Simulation summary

crystal	symmetry	system	method	remark	result	experiment
WTiO4	Cmmm	+1% uniaxial strain along [010]	PBE+rVV10L	-	density of states within about 0.2 eV of the Fermi level 0.586 states/eV per atom	-
WNbTe4	-	two-dimensional structure, biaxial strain ε_∥ = -1.5%	PET-OMAD-S (machine-learned potential)	without LO-TO splitting	highest zone-center phonon frequency 268 cm⁻¹	-
zincblende SnGe	-	-	r²SCAN	without LO-TO splitting	highest zone-center phonon frequency 238 cm⁻¹	-
monoclinic SnPdAg2	Pm	(100)-plane biaxial strain: -0.5%	r²SCAN	-	lattice constant a 5.211 Å; lattice constant b 4.702 Å; lattice constant c 5.788 Å; density 10.33 g/cm³; mean distance to the nearest neighbour 2.816 Å; shortest distance from Sn to its first shell of neighbours 2.785 Å	-
orthorhombic Cu3Ni	Cmmm	under an applied pressure of 4.5 GPa	WC	-	density of states within about 0.2 eV of the Fermi level 0.500 states/eV per atom; mean Fermi velocity 5.544 10⁵ m/s	-
tetragonal SnCSi6	P-42m	-	GFN1-xTB (tight binding)	-	volume 19.7 Å³ per atom	-
ScGa2AlO6	R3	-1.5% biaxial strain in the (0001) plane	PBEsol	-	energy relative to the unstrained cell 6.752 meV/atom; mean in-plane stress, positive in tension -7.117 GPa	-
orthorhombic Mo2STe3	Imm2	(010)-plane biaxial strain: -0.5%	r2SCAN+rVV10	doubtful	hole mass (harmonic mean over directions) 1.544 m_e	-
tetragonal ZnLaPt2	P4/mmm	-	PET-OMat-S (machine-learned potential)	without LO-TO splitting	highest zone-center phonon frequency 158 cm⁻¹	-
monoclinic AlInGa3N5	Cm	-	PET-OMAD-S+D3(BJ) (machine-learned potential)	without LO-TO splitting	highest zone-center phonon frequency 667 cm⁻¹	-
monoclinic Al2Sc5P7	C2/m	-	SevenNet-l3i5 (machine-learned potential)	-	lowest optical phonon at the zone centre (negative if imaginary) -25.71 cm⁻¹	-
marcasite-type OsP2	-	-	GW (G0W0 from LDA)	-	theoretical band gap 0.59 eV	band gap 1.13 eV (powder, 298 K, diffuse reflectance)
orthorhombic SnNiCu2	Amm2	+1.2% uniaxial strain parallel to [010]	PBEsol	-	longest distance from Cu to its first shell of neighbours 2.978 Å; mean transverse strain -0.420 %	-
tetragonal ZnMg3O4	P4/mmm	-	PBEsol	-	energy relative to the Cmmm structure 0.48 meV/atom	-
hexagonal PbAlAu2O4	P-6m2	-	PBE	-	volume 14.2 Å³ per atom	-
tetragonal AlGa2P3	I-4m2	(001)-plane biaxial strain: +0.75%	GFN1-xTB (tight binding)	-	energy relative to the unstrained cell 0.786 meV/atom; mean in-plane stress, positive in tension 0.755 GPa	-
tetragonal Ge5Sn	I-4m2	-	GFN1-xTB (tight binding)	-	volume 25.5 Å³ per atom	-
hexagonal NiFeGe	-	-	PBE	-	net magnetic moment 0.79 μB per atom	-
orthorhombic NbTa2Si6	C222	(001)-plane biaxial strain: -1.5%	TPSS	-	density of states within about 0.2 eV of the Fermi level 0.381 states/eV per atom	-
monoclinic Ga6AsSb5	Cm	-	r²SCAN	-	volume 27.8 Å³ per atom	-
cubic Cr4AlCuS8	F-43m	(001)-plane biaxial strain: +0.75%	r²SCAN	-	largest spin moment on one atom 2.766 μB	unstrained Cr4AlCuS8 (F-43m): ordered moment 2.2 μB (for Cr, 2 K, powder neutron diffraction)
rhombohedral Sn3TiS8	R-3m	(0001)-plane biaxial strain: +0.75%	PBEsol	-	theoretical smallest direct gap 0.453 eV	-
tetragonal Pt3W	I4/mmm	(001)-plane biaxial strain: -2.25%	PW91	-	density of states within about 0.2 eV of the Fermi level 0.605 states/eV per atom; mean Fermi velocity 5.003 10⁵ m/s	-
hexagonal Ba3B	P6_3/mcm	-	PBE+D3(BJ)	-	formation energy 0.43 eV per atom	-